Within r2SCAN+U, LiGaUCl₆ (space group No. 163) is found to have a cell volume per atom of 28 A^3/atom.
Within DFT-r2SCAN, Sr₂Cu₄BiAs₃ (space group No. 115) is found to have a cell volume per atom of 20 A^3/atom.
LaCu₂In (space group No. 225) was studied in DFT-r2SCAN, where its cell volume per atom equals 20 A^3/atom. In the lab, it shows a volume of 20.04 Å³/atom (diffraction).
CoNiSi (space group No. 62) was studied in DFT-r2SCAN, where its cell volume per atom equals 11 A^3/atom.
Within DFT-r2SCAN, CaCu5Ga2 (space group Immm) is found to have a cell volume per atom of 15 A^3/atom.
K₂Cd₂TeSe₂ (space group No. 12) was studied in r2SCAN+rVV10, where its cell volume per atom equals 33 A^3/atom.
Within DFT-r2SCAN, Eu₅(BO₃)₃F (space group No. 62) is found to have a cell volume per atom of 14 A^3/atom.
Within DFT-r2SCAN, NaLiCd₂F₆ (space group No. 146) is found to have a cell volume per atom of 13 A^3/atom.